## Ga3AsP2O12 [C2]
SCAN results
remark: doubtful: it includes the strain energy of another functional's geometry
enthalpy of mixing ΔH_mix from the P3121 end members GaPO4 and GaAsO4: 1.616 meV per atom

## rock-salt MgO, neutral O vacancy, 32-atom cell, O-rich
LAK results
remark: doubtful: it includes the strain energy of another functional's geometry
E_form: 7.49 eV

## BeCdSi2P4 [I-4], neutral Be vacancy, 32-atom cell
WC results
remark: doubtful: the moment doesn't fit the electron count, so bands are partly filled on this k-mesh
total magnetic moment per cell: 0.876 μ_B
maximum atom-resolved spin moment: 0.059 μ_B

## 2H-SiC, neutral Li at an interstitial site, 36-atom cell
RPBE results
theoretical largest eigenvalue gap in the neighborhood of the Fermi level: 2.324 eV
theoretical gap between the highest occupied and lowest unoccupied levels: 0.000 eV
measured: undoped SiC (2H, P63mc): band gap = 3.2 eV

## BiSb3Se2Te4, Ti replacing Sb (site 2 of 3) in a sheet, 1 in 6
HSEsol results
remark: doubtful
EA: 4.50 eV

## cadmium zinc sulfide (CdZn3S4), slab model of the (11-20) surface, about 8 Å thick (on the ordered crystal's own axes)
PBE+D3 results
theoretical lowest direct band-gap energy E_dir: 2.280 eV

## Ge3Si2C [Cm], neutral Ge vacancy (site 2 of 6), 36-atom cell
DFT (PBEsol) results
electronic density of states near the Fermi level (within about 0.4 eV): 0.154 states/eV per atom

## Hf2GeSiO8 [I-4m2], N replacing O (next to 1 Si), 12.5% N
PBE0@PBE results
theoretical largest eigenvalue gap in the neighborhood of the Fermi level: 2.983 eV
theoretical gap between the highest occupied and lowest unoccupied levels: 2.704 eV
total magnetic moment per cell: 1 μ_B
maximum atom-resolved spin moment: 0.277 μ_B

## Ga2TeSe [R3m], two-dimensional crystal, 1 layer
DFT (LDA) results
remark: doubtful
E_vac − E_VBM: 5.36 eV

## Ni-Al compound Ni3Al4 [C2/m], (001)-oriented surface, 6.2 Å film
DFT (r2SCAN) results
remark: doubtful: it includes the strain energy of another functional's geometry
E_surf: 2.35 J m-2

## Fe, (111) film, about 8 Å thick, with Mn for the outermost Fe
DFT (PBE) results
remark: doubtful
electronic density of states near the Fermi level (within about 0.2 eV): 1.379 states/eV per atom

## magnesium zinc oxide (Mg2ZnO3) [P2_1/m], (100)-oriented surface, 5.1 Å film
HSE06@PBE results
theoretical energy gap: 2.63 eV

## TaW [Cmmm], (010) surface, 11.6 Å film
DFT (r2SCAN) results
work function: 4.88 eV

## anatase (TiO2), (110)-oriented surface, 6.7 Å film
HSEsol results
E_vac − E_VBM: 7.57 eV
measured: TiO2 (anatase, I41/amd): ionisation energy = 7.3 eV (valence band maximum relative to vacuum)

## Ga4AlPAs4 [Cm], (010) surface, 7.9 Å film
DFT (LDA) results
remark: doubtful: it includes the strain energy of another functional's geometry
E_surf: 0.86 J m-2

## Mo4S5Se3 [P3m1], Ta replacing Mo (site 3 of 4), 1 in 12
PET-OMat-S+D3(BJ) (machine-learned potential) results
energy of substitution: -0.65 eV

## cadmium mercury zinc telluride (Cd2Hg2ZnTe5) [R3m], (11-20)-oriented surface, 6.9 Å film
DFT (PBE) results
theoretical lowest direct band-gap energy E_dir: 1.097 eV

## WNbS3Te [P3m1], Fe substituting for Nb, 1 in 4
DFT (LDA) results
remark: doubtful
electronic density of states near the Fermi level (within about 0.4 eV): 0.270 states/eV per atom

## Ni-Cu compound NiCu5 [C2/m], (100)-oriented surface, 12.2 Å film
DFT (PBEsol) results
work function: 4.98 eV

## 1T'-MoTe2
PET-OMAD-S (machine-learned potential) results
remark: doubtful: it includes the strain energy of another functional's geometry
ΔE_f: -0.23 eV/atom
measured: formation enthalpy = -84 kJ/mol (powder, 298.15 K, quoted from O'Hare and Hope)

## BSb [F-43m], (110)-oriented surface, 3.7 Å film
RPBE results
EA: 3.92 eV

## ScBAs2 [Cm], Sn replacing Sc (12-fold site), 1 in 9
DFT (LDA) results
electronic density of states near the Fermi level (within about 0.4 eV): 0.280 states/eV per atom

## Ti5C2N3 [C2/m], O replacing C, 1 in 6
DFT (r2SCAN) results
lattice constant a: 10.01 angstrom
lattice constant b: 3.016 angstrom
c-axis lattice parameter: 7.392 angstrom
avg. dopant–NN distance (6 neighbors): 2.204 angstrom
atomic volume change ΔΩ/Ω_0: -0.204 %

## Ga3PSb2 [I-4m2], (100)-oriented surface, 8.5 Å film
DFT (PBE) results
E_surf: 0.46 J m-2

## costibite CoSbS [Pmn21], (100) surface, 9.0 Å film
DFT (LDA) results
electronic density of states near the Fermi level (within about 0.2 eV): 0.705 states/eV per atom

## indium silver oxide (InAg3O2) [R-3m]
DFT (PBE) results
electronic density of states near the Fermi level (within about 0.4 eV): 0.107 states/eV per atom
G_Hill: 4.88 GPa
Young's modulus (Voigt–Reuss–Hill average): 14.10 GPa
stiffness matrix element C11: 45.08 GPa
stiffness matrix element C12: 33.80 GPa
stiffness matrix element C13: 44.97 GPa

## silver gold sulfide (Ag3AuS2) [R32], (0001)-oriented surface, 8.2 Å film
HSE06@PBE results
EA: 4.67 eV

## HfTiGeSiO8 [Pm]
DFT (PBEsol) results
average nearest-neighbor distance around Ge (CN = 6): 1.912 angstrom
average nearest-neighbor distance around Ti (CN = 6): 1.951 angstrom

## SnGeSi8 [P1]
DFT (PBE) results
remark: doubtful: it includes the strain energy of another functional's geometry
ΔE_f: 0.06 eV/atom

## Cd2SSe [P1], P replacing S (site 1 of 3), 1 in 6
HSE06+D3(BJ) results
theoretical largest eigenvalue gap in the neighborhood of the Fermi level: 1.570 eV
theoretical gap between the highest occupied and lowest unoccupied levels: 0.000 eV

## GaBP2 [R3m]
PET-OMat-S (machine-learned potential) results
bulk modulus K: 104 GPa

## barium aluminum silicide (Ba3Al2Si2) [Immm], (010)-oriented surface, 7.5 Å film
DFT (r2SCAN) results
work function: 3.21 eV